α-AgGaO2 in R-3m by HSE06 -> calculated VBM–CBM gap 2.03 eV [measured: band gap 2.5 eV (3-layer polytype, powder, diffuse reflectance)]
Hg2Zn2TeSe3 in C2 by HSE06 -> calculated VBM–CBM gap 0.93 eV
Bi4Se3S3 in Pmc21 by HSE06 -> calculated VBM–CBM gap 1.68 eV
CuScSe2 in R3m by HSE06 -> calculated VBM–CBM gap 1.32 eV
Sr6YSc(BO3)6 in R-3 by DD-RSH-CAM with spin-orbit coupling -> calculated VBM–CBM gap 8.69 eV
SiS in Pnma by HSE06 -> calculated VBM–CBM gap 0.35 eV
CaCuP in P63/mmc by r2SCAN -> calculated VBM–CBM gap 0.00 eV [measured: CaCuP (hexagonal, planar Cu-P sheets, P63/mmc): band gap 0.9 eV (film, optical transmission and reflection)]
BaPbSi2O6 in Cmcm by an optimally tuned hybrid with spin-orbit coupling -> calculated VBM–CBM gap 6.13 eV